Computed values

MnBiVO5 in #1, substitutional Cr on the Mn site (Cr_Mn), 1 in 4 by DD-r²SCANH → computed width of the largest electronic gap close to E_F 2.513 eV, computed E_gap (HOMO-LUMO) 2.513 eV, M_tot per cell 1 μB, maximum atom-resolved spin moment 4.385 μB; vs measured: undoped MnBiVO5 (P-1): band gap 1.8 eV (powder, diffuse reflectance)
Sn2HgBi2 in #127 by r2SCAN → formation enthalpy 0.17 eV per atom